| formula | symmetry | theory | remark | total magnetic moment per atom [μB/atom] | observed |
|---|---|---|---|---|---|
| Mn2CoIn intermetallic | F-43m | r²SCAN | not the ground state | 2.10 | saturation moment per atom = 0.475 μB (polycrystal, 5 K, SQUID) |